First-principles data

Formula	Space group	System	Functional	Volume [Å³ per atom]	expt.
Mo<sub>2</sub>CoNiP<sub>2</sub>	No. 189	at a pressure of 3 GPa	SevenNet-l3i5 (machine-learned potential)	12.2	-
K<sub>3</sub>Cl<sub>2</sub>Br	No. 164	+2% biaxial strain parallel to (0001)	PBE+D3(BJ)	28.6	-
Si6C5Ge	P3m1	-	LDA	11.5	-
zinc-blende GaP	F-43m	-	PBEsol	20.1	volume 20.24 Å³/atom (diffraction)
InGaAlP<sub>3</sub>	No. 44	+2% biaxial strain parallel to (001)	PBE+D3(BJ)	22.4	-
Y3Si6N11	P4bm	at 12 GPa	r2SCAN	11.0	-
SnGeTi2O8	P3	at 6 GPa	r2SCAN	18.0	-
Ag2TaNbO6	R3	-	PW91	12.5	-
Hg2ZnS2Se	P3m1	-	r2SCAN	25.0	-
TaNbO<sub>4</sub>	No. 14	-	RPBE	12.2	-
Zn<sub>2</sub>CdS<sub>3</sub>	No. 36	-	MACE-MPA-0 (machine-learned potential)	22.0	-
SiSn	No. 194	-	PBE	23.0	-
SiO<sub>2</sub>	No. 74	+0.8% biaxial strain parallel to (100)	r2SCAN	18.7	unstrained SiO2 (P3221): volume 12.57 Å³/atom (diffraction)
MnFeTi<sub>4</sub>O<sub>8</sub>	No. 216	+1% biaxial strain parallel to (001)	PBEsol	10.8	-
LuYTa<sub>2</sub>O<sub>8</sub>	No. 3	-	PBE	12.4	-
LiRuIn<sub>2</sub>	No. 225	+1.5% biaxial strain parallel to (110)	PBEsol	16.9	unstrained LiRuIn2 (Fm-3m): volume 16.69 Å³/atom (diffraction)